First-principles data

At the PET-OMat-S (machine-learned potential) level, ZrSiGe2 (P3m1) shows a formation energy of -0.10 eV/atom. At the GGA-PBEsol level, Pb2Ti2P3F3 (Pmmm) (biaxial ε∥ = -4.5%, (001) plane) shows a lattice constant a of 3.747 Å, a lattice constant b of 4.729 Å, a lattice constant c of 9.224 Å, a density of 6.706 g/cm³, a mean distance to the nearest neighbour of 2.292 Å and a shortest distance from Pb to its first shell of neighbours of 2.866 Å. At the GGA-PBE level, Sn4SiGe5 (Imm2) ([010] axis strained uniaxially by +1.5%) shows a volume of 28.6 Å³/atom. According to HSE06@PBE, MoSeTe (P-6m2) ((0001) plane strained biaxially by -2.25%, remaining dimensions unchanged) has a calculated smallest direct gap of 1.305 eV. According to GGA-PBEsol, Mg2STe (P3m1) (+2% biaxial strain in the (0001) plane) has an energy relative to the unstrained cell of 3.905 meV/atom and a mean in-plane stress, positive in tension of 1.089 GPa. According to rVV10, CuCoNi2Al4 (Pmmm) (remark: doubtful: it includes the strain energy of another functional's geometry) has a formation energy of -0.52 eV/atom. According to RPBE, scandium orthoaluminate (C2/m) (remark: doubtful) has a hole mass (harmonic mean over directions) of 2.304 m_e. According to GGA-PBE, Zn7Se2Te5 (R3m) (-0.8% biaxial strain in the (0001) plane) has a hole mass (harmonic mean over directions) of 0.207 m_e, an energy relative to the unstrained cell of 1.208 meV/atom and a mean in-plane stress, positive in tension of -0.801 GPa. According to GGA-PBEsol, Sn2GeSi2 (R3m) (biaxial ε∥ = -2%, (0001) plane) has a strain normal to the (0001) plane of 0.988 %. According to LAK, ZrWN2 (P-6m2) has a density of states within about 0.2 eV of the Fermi level of 0.081 states/eV per atom. According to Stillinger-Weber (force field), Zn4S3Se (Pm) has a volume of 20.7 Å³/atom. According to GGA-PBEsol, Ga5PSb4 (I-4) has a density of 5.411 g/cm³, a mean distance to the nearest neighbour of 2.505 Å, a lattice constant a of 9.435 Å, a lattice constant c of 5.975 Å and a mean distance from the P site to its 4 nearest neighbours of 2.381 Å. At the rev-vdW-DF2 level, AlB2P3 (Cmcm) shows a formation energy of 0.09 eV/atom. According to GGA-PBEsol, Nb5C2N3 (R-3m) (external pressure of 2 GPa) has a density of states within about 0.2 eV of the Fermi level of 0.431 states/eV per atom. At the SevenNet-l3i5 (machine-learned potential) level, K2CoI4 (P21/m) (-0.8% biaxial strain in the (001) plane) shows an energy relative to the unstrained cell of 0.182 meV/atom and a mean in-plane stress, positive in tension of -0.084 GPa. According to SevenNet-0 (machine-learned potential), cubic perovskite cesium thallium trichloride (Fm-3m) ([111] axis strained uniaxially by +1.5%) has an energy relative to the unstrained cell of 0.180 meV/atom and a uniaxial stress, positive in tension of 0.124 GPa. According to non-SCC DFTB (tight binding), β-trisilicon tetranitride (P63/m) has an energy relative to the P31c structure of -2.90 meV/atom. At the HSE level, SrAl2ZrO6 (R32) (external pressure of 12 GPa) shows a calculated smallest direct gap of 5.142 eV. At the GGA-PBE level, InAl2P3 (Pmm2) shows a lattice constant a of 3.991 Å, a lattice constant b of 11.99 Å, a lattice constant c of 5.647 Å, a density of 3.215 g/cm³, a mean distance to the nearest neighbour of 2.413 Å and a shortest distance from Al to its first shell of neighbours of 2.376 Å. At the GW (G0W0@PBE) level, Ga3PAs2 (Imm2) shows a calculated band gap of 1.79 eV. At the rev-vdW-DF2 level, h-BN (P63/mmc) (-1% biaxial strain in the (0001) plane) shows a volume of 8.8 Å³/atom. When unstrained BN (P63/mmc) is measured, the volume is 9.04 Å³/atom (diffraction). At the PET-MAD-S 1.6 (machine-learned potential) level, wurtzite zinc monoselenide (biaxial ε∥ = -1%, (0001) plane) shows an energy relative to the unstrained cell of 1.797 meV/atom and a mean in-plane stress, positive in tension of -1.282 GPa. According to GGA-PBEsol, Sr2TiSnO6 (I4/m) ([001] axis strained uniaxially by -1.6%) has an energy relative to the unstrained cell of 2.748 meV/atom and a uniaxial stress, positive in tension of -4.315 GPa. At the PET-MAD-S 1.6 (machine-learned potential) level, Mg2PI (P3m1) shows a formation energy of -0.98 eV/atom. At the r²SCAN level, HfTa4W2C7 (R3m) (+1.5% biaxial strain in the (0001) plane) shows a density of states within about 0.4 eV of the Fermi level of 0.321 states/eV per atom, an energy relative to the unstrained cell of 8.282 meV/atom and a mean in-plane stress, positive in tension of 7.710 GPa. According to LDA, MgAl2 (P-3m1) (at the lattice parameters of CdAl2) has a mean Fermi velocity of 11.68 10⁵ m/s. According to GGA-PBEsol, YNi2Al3 (P6/mmm) ((11-20) plane strained biaxially by -4.5%, remaining dimensions unchanged) has a mean distance to the nearest neighbour of 2.457 Å, a shortest distance from Ni to its first shell of neighbours of 2.356 Å and a longest distance from Ni to its first shell of neighbours of 2.442 Å. At the HSE level, sodium iron trifluoride (Cmcm) shows a net magnetic moment of 0.80 μB/atom. According to GGA-PBE, manganochromite (manganese(II) chromite) (remark: not the ground state) has a largest spin moment on one atom of 4.337 μB. At the LDA level, Ga4TeSeS2 (P3m1) (-1% biaxial strain in the (0001) plane) shows a calculated band gap of 0.36 eV. At the LDA level, CsCl-type common salt shows a volume of 19.3 Å³/atom. In the lab, NaCl (Fm-3m) shows a volume of 21.99 Å³/atom (293 K, diffraction). According to r²SCAN, a sheet of WMoS4 (+4% biaxial strain in its plane) has a calculated band gap of 0.88 eV.